DFT (PBEsol) predicts that Ba2NbO4 (space group I4/mmm) has an E_form of -2.9 eV/atom.

r2SCANh gives InGa15N16 (space group Im-3m) an E_form of -0.2 eV/atom.

HSE06 hybrid DFT predicts that triclinic In4Sn3O12 (space group P-1) has an E_form of -1.6 eV/atom.

r2SCAN+U gives monoclinic Mn2V3O8 (space group C2/m) an E_form of -2.3 eV/atom.

r2SCAN meta-GGA predicts that orthorhombic HfAu2 (space group Immm) has an E_form of -0.6 eV/atom.

r2SCAN meta-GGA predicts that tetragonal CSe2 (carbon diselenide) (space group I-42d) (NSP calculation) has an E_form of 0.7 eV/atom.

r2SCAN+U gives monoclinic Bi7Cu16CrO32 (space group C2) an E_form of -1.0 eV/atom.

r2SCANh predicts that monoclinic Pb16Ti7SnO32 (space group Cm) has an E_form of -2.0 eV/atom.

r2SCAN+rVV10 gives SrCa2P2 (space group P-3m1) an E_form of -1.4 eV/atom.

DFT-LDA predicts that tetragonal SrIr2Ge2 (space group I4/mmm) has an E_form of -0.7 eV/atom.

r2SCAN+rVV10 predicts that HgPo (space group Fm-3m) has an E_form of 0.0 eV/atom.

Experiment gives RuGa (Pm-3m) a formation enthalpy of -70.8 kJ/mol (powder, high-temperature direct synthesis calorimetry). r2SCAN+rVV10 gives B2 RuGa an E_form of -0.3 eV/atom.